First-principles data

According to PBE, ZrSiO4 (Pmc21) has a volume of 17.6 Å³/atom. As measured, ZrSiO4 (I41/amd) has a volume of 10.94 Å³/atom (diffraction). According to r2SCAN+rVV10, ordered Cd0.5Hg0.5Se0.5Te0.5 (Pmm2) (ε_biax = -2% in the (001) plane) has a volume of 31.5 Å³/atom. At the GFN1-xTB (tight binding) level, ordered Sn0.125Si0.875 (P21/m) shows a volume of 22.9 Å³/atom. At the PET-OMat-S (machine-learned potential) level, ordered Al0.5In0.5AuSb2 (P222) shows a volume of 24.7 Å³/atom. According to PBEsol, Pb3Si5 (R3m) has a volume of 28.1 Å³/atom. According to PBEsol, InNbO2S2 (P21) (-0.8% biaxial strain in the (001) plane) has a volume of 15.6 Å³/atom. According to PBE, PbHgSe2 (P-4m2) has a volume of 35.7 Å³/atom. At the PBE level, lanthanum lutetium oxide (C2/m) (uniaxial [010] strain of -1.5%) shows a volume of 14.8 Å³/atom. According to PET-OMat-S (machine-learned potential), CdFeSeTe (R3m) (remark: not the ground state) has a volume of 29.0 Å³/atom. According to EAM (force field), PdNi (Imma) has a volume of 13.2 Å³/atom. According to r2SCAN, lead zirconium oxide (P4mm) has a volume of 14.6 Å³/atom. When PbZrO3 (Pbam) is measured, the volume is 14.27 Å³/atom (100 K, diffraction). At the PBEsol level, Ba3Fe2O5S (P4/mmm) shows a volume of 16.1 Å³/atom.